Calculations on a film, in (110) orientation, of Zr2NbIn (with a thickness of about 12 Å) with MS-B86bl yield a density of states within about 0.2 eV of the Fermi level of 1.127 states/eV per atom.
Calculations on scheelite-type ScVO4 (I41/a) with WC yield a calculated widest gap near the Fermi level of 2.518 eV and a calculated gap between filled and empty levels of 2.518 eV. As measured, ScVO4 (I41/amd) has an optical gap of 3.49 eV (77 K, lowest band of the luminescence excitation spectrum).
With DFT-HSE06, we obtain for the (010) facet of Ga3AlBAs5 (Cm) (3.9 Å thick film) a surface energy of 0.52 J/m2.
With DFT (LDA), we obtain for Pb4Cd2S3Se3 (C2/m) (remark: doubtful: the gap is so narrow that the bands may be inverted) an electron effective mass of 0.17 m_e.